Simulation summary

ZnAlAsSe [R3m] was studied in HSE06+D3, where its volume equals 22.1 Å³/atom. SrBe2N2 [I4/mcm] was studied in HSE06 hybrid DFT, where its volume equals 11.8 Å³/atom. In the lab, it shows a volume of 11.93 Å³/atom (diffraction).